1. rock-salt PbTe in Fm-3m, Ca substituting for Pb, 1 in 16: r2SCAN lattice constant a 6.531 Å, mean distance from the doped site to its 6 nearest neighbours 3.231 Å, change in volume per atom -0.212 %
2. Ti₂V₃Fe in #166: r2SCAN lattice constant a 5.034 Å, lattice constant c 11.49 Å
3. Al₂BP₂As in #156, Sb substituting for As (Sb_{As}) (next to 4 Al), 1 in 8: r2SCAN lattice constant a 3.723 Å, lattice constant c 18.60 Å, mean distance from the doped site to its 4 nearest neighbours 2.513 Å, change in volume per atom 1.251 %
4. Ti₃SnN in #63: r2SCAN lattice constant a 3.120 Å, lattice constant b 11.37 Å, lattice constant c 8.429 Å
5. Cu2CdGeTe4 in I-42m, Ni substituting for Cd, 1 in 4: r2SCAN lattice constant a 6.116 Å, lattice constant c 11.95 Å, mean distance from the doped site to its 4 nearest neighbours 2.544 Å, change in volume per atom -2.543 %
6. wolframite-type NiMoO4 in P2/c, Ta substituting for Ni, 1 in 4: r2SCAN (remark: not the ground state; doubtful) lattice constant a 4.628 Å, lattice constant b 5.665 Å, lattice constant c 4.939 Å, mean distance from the doped site to its 6 nearest neighbours 1.985 Å, change in volume per atom 2.882 %
7. Rh₇Ni in #225, Cu substituting for Ni (Cu_{Ni}), 1 in 4: PBEsol lattice constant a 7.512 Å, mean distance from the doped site to its 12 nearest neighbours 2.671 Å, change in volume per atom 0.220 %
8. CdSbO₂Cl in #11: r2SCAN lattice constant a 6.164 Å, lattice constant b 3.975 Å, lattice constant c 7.629 Å, density 5.519 g/cm³, mean distance to the nearest neighbour 2.184 Å, β of the conventional cell 103.8 °
9. MgHgTe₂ in #156, Li substituting for Mg (Li_{Mg}), 1 in 9: r2SCAN lattice constant a 4.588 Å, lattice constant c 7.540 Å, mean distance from the doped site to its 4 nearest neighbours 2.743 Å, change in volume per atom -0.816 %
10. InGa4P4As in R3m: HSE06 lattice constant a 3.955 Å, lattice constant c 48.58 Å, density 4.487 g/cm³, mean distance to the nearest neighbour 2.392 Å, shortest distance between two atoms 2.358 Å
11. RhNiAuIn in F-43m, Cd substituting for Au, 1 in 8: r2SCAN lattice constant a 6.265 Å, mean distance from the doped site to its 8 nearest neighbours 2.710 Å, change in volume per atom 0.249 %
12. Ti₂CSb in #166: r2SCAN lattice constant a 3.233 Å, lattice constant c 20.13 Å
13. BaAg₂Te₂ in #62, Sb substituting for Te (Sb_{Te}) (site 2 of 2), 1 in 16: r2SCAN lattice constant a 11.00 Å, lattice constant b 4.621 Å, lattice constant c 11.92 Å, mean distance from the doped site to its 4 nearest neighbours 2.771 Å, change in volume per atom -0.297 %
14. Cu3Ge in Pm-3m: r2SCAN lattice constant a 3.674 Å, density 8.816 g/cm³, mean distance to the nearest neighbour 2.598 Å, mean distance from Ge to its 12 nearest neighbours 2.598 Å
15. MnFe5PdNi3 in P4mm, Al substituting for Ni (site 2 of 3), 6.67% Al: r2SCAN lattice constant a 2.599 Å, lattice constant c 18.02 Å, mean distance from the doped site to its 12 nearest neighbours 2.584 Å, change in volume per atom 0.382 %
16. Ni₂Ge in #194, Co substituting for Ni (Co_{Ni}) (14-fold site), 1 in 24: r2SCAN lattice constant a 3.977 Å, lattice constant c 5.032 Å, mean distance from the doped site to its 14 nearest neighbours 2.600 Å, change in volume per atom -0.153 %
17. In₅P₄Sb in #44: HSE06 lattice constant a 4.257 Å, lattice constant b 21.32 Å, lattice constant c 6.016 Å, density 4.986 g/cm³, mean distance to the nearest neighbour 2.579 Å, shortest distance between two atoms 2.551 Å
18. Pd₂In₃ in #164, Pb substituting for In (Pb_{In}) (6-fold site), 5.56% Pb: r2SCAN (remark: doubtful: the k-mesh, or the interpolation on it, may be too coarse) lattice constant a 4.569 Å, lattice constant c 5.573 Å
19. LiAuP2 in C2/m, Zn substituting for Au, 1 in 12: r2SCAN lattice constant a 9.198 Å, lattice constant b 3.258 Å, lattice constant c 5.672 Å, mean distance from the doped site to its 2 nearest neighbours 2.351 Å, change in volume per atom -0.374 %
20. monoclinic Cu₂SnS₃, Bi substituting for S (Bi_{S}) (site 3 of 3), 1 in 18: r2SCAN lattice constant a 6.715 Å, lattice constant b 11.54 Å, lattice constant c 6.740 Å, mean distance from the doped site to its 4 nearest neighbours 2.654 Å, change in volume per atom 2.596 %
21. MnCo2Al in Fm-3m, Sn substituting for Mn, 1 in 8: PBEsol lattice constant a 5.668 Å, mean distance from the doped site to its 8 nearest neighbours 2.511 Å, change in volume per atom 2.304 %
22. LaRuAsO in P4/nmm: r2SCAN lattice constant a 4.124 Å, lattice constant c 8.570 Å; vs experimental value: a = 4.119 Å
23. Ga₄NAs₃ in #6, Bi substituting for As (Bi_{As}) (site 1 of 3), 1 in 12: r2SCAN lattice constant a 6.278 Å, lattice constant b 3.820 Å, lattice constant c 6.660 Å, mean distance from the doped site to its 4 nearest neighbours 2.599 Å, change in volume per atom 2.453 %
24. CuAl7 in Cm, Ge substituting for Al (next to 8 Al and 4 Cu), 1 in 42: r2SCAN lattice constant a 5.565 Å, lattice constant b 18.24 Å, lattice constant c 2.803 Å, mean distance from the doped site to its 12 nearest neighbours 2.803 Å, change in volume per atom 0.164 %
25. FeIr₂Ga₄ in #12: PBEsol lattice constant a 7.292 Å, lattice constant b 4.199 Å, lattice constant c 7.105 Å, density 11.69 g/cm³, mean distance to the nearest neighbour 2.513 Å, mean distance from Fe to its 14 nearest neighbours 2.734 Å
26. Fe₂Pt₉Ag in #123: PBEsol lattice constant a 3.886 Å, lattice constant c 11.64 Å
27. calcite-type FeBO₃: r2SCAN lattice constant a 4.624 Å, lattice constant c 14.49 Å; vs experimental value: a = 4.626, c = 14.493 Å (rhombohedral calcite structure, single crystal)
28. CaLaRh₂ in #123: r2SCAN lattice constant a 4.803 Å, lattice constant c 3.650 Å
29. BaMgAsF in #129, P substituting for As (P_{As}), 1 in 8: r2SCAN lattice constant a 4.388 Å, lattice constant c 9.596 Å, mean distance from the doped site to its 4 nearest neighbours 2.608 Å, change in volume per atom -0.507 %
30. Ti₄SnC₂P in #187, Ta substituting for Ti (Ta_{Ti}) (site 2 of 2), 1 in 16: r2SCAN lattice constant a 3.183 Å, lattice constant c 12.56 Å, mean distance from the doped site to its 3 nearest neighbours 2.153 Å, change in volume per atom 0.231 %
31. HfRu₂FeC in #123: PBEsol lattice constant a 4.031 Å, lattice constant c 3.822 Å
32. cubic CaSiO3 perovskite in Pm-3m, Co substituting for Ca, 1 in 7: r2SCAN lattice constant a 3.561 Å